Computed values

Formula & Symmetry & Case & Method & Result & measured \\
\hline
delta-GaSe & - & -0.5% uniaxial deformation along [112̄0] & r2SCAN+D3(BJ) & a-axis length 3.753 Å; length of lattice vector c 32.10 Å; volumetric mass density 5.059 g/cc; avg. NN distance r_NN 2.442 Å; minimum distance from Se to its nearest neighbors 2.453 Å; longest center-to-vertex distance in the Se coordination polyhedron 2.457 Å & unstrained GaSe (hexagonal): density 5.03 g/cm³ (300 K); unstrained GaSe (δ, P63mc): a = 3.755, c = 31.99 Å (single crystal, X-ray diffraction) \\
Ge₂Si₃C₃Sn₂ & #156 & +1.5% biaxial strain in (0001), no Poisson relaxation & DFT (LDA) & electronic density of states near the Fermi level (within about 0.2 eV) 0.162 states/eV per atom & - \\
Hg10SSe8Te & Cm & - & PET-MAD-S 1.6 (machine-learned potential) & bulk modulus B_0 45 GPa & - \\
rutile GeO2 & P42/mnm & - & PET-MAD-S 1.6 (machine-learned potential) & volume 9.3 A^3/atom & volume 9.26 Å³/atom (diffraction) \\